Crystal, Symmetry, Case, Functional, Result, observed
Li2Sr5O5, #160, -, HSE, bandgap calculated with the HSE06 hybrid functional 0.00 eV, -
YPd2As2, #139, -, GGA-PBE, ΔHf -0.78 eV atom⁻¹, -
PbZnVO4(OH), #19, -, r2SCAN+rVV10, ΔHf -1.95 eV atom⁻¹, -
BiScS3, #62, temperature: 200, "Boltzmann equation in PET-MAD, on a structure that the potential relaxed and DFT didn't", "mean lattice thermal conductivity κL at 200 K (BTE, machine learning potential) 1.15 W m⁻¹ K⁻¹; lattice thermal conductivity (LTC) along the highest-LTC direction, MLFF-based BTE, 200 K 1.16 W m⁻¹ K⁻¹; LTC in the most thermally resistive direction at 200 K from the phonon Boltzmann equation with MLIP force constants 1.14 W m⁻¹ K⁻¹; anisotropy factor κ_lat(max)/κ_lat(min) at T = 200 K from the BTE with MLIP force constants 1.02; isotopically pure mean κL at 200 K (MLIP, BTE) 1.15 W m⁻¹ K⁻¹; average phonon linewidth-to-frequency ratio at 200 K from the Boltzmann transport equation with a machine-learned interatomic potential 5.6 %", -
Ti4ReGa3, #140, -, GGA-PBE, magnetization M 0.16 μB/atom, -
rhombohedral LaWN3, -, -, r²SCAN, εs 73.6, -
RhAsSe, P213, -, r2SCAN+rVV10, magnetization M 0.00 μB/atom, -
ScMgH4, #166, -, r²SCAN, ΔHf -0.46 eV atom⁻¹, -
NaLi2TaS4, #121, -, r²SCAN, V/N 23.3 Å^3/atom, -
TiO(OH)2, #44, -, r2SCAN+rVV10, magnetization M 0.00 μB/atom, -
Pd5Hg4Sb, #123, "wavelength: 633, thickness: 10", "PBEsol, from the optical spectrum", Drude plasma frequency 5.58 eV, -
Sr2GaSbO6, #148, -, DD-r2SCANH with spin-orbit coupling, calculated E_gap 4.57 eV, "Sr2GaSbO6 (I4/m): band gap 3.52 eV (powder, 295 K, diffuse reflectance)"
La2MgZrO6, #14, -, r²SCAN, εs 32.6, -
Ba2Pt3O8, #166, -, r²SCAN, calculated E_gap 0.55 eV, -
chalcopyrite CuGaSe2, #122, -, DD-r2SCANH with spin-orbit coupling, calculated E_gap 1.20 eV, "band gap 1.68 eV (chalcopyrite, 300 K)"
RhZnH, #123, -, r²SCAN, magnetization M 0.00 μB/atom, -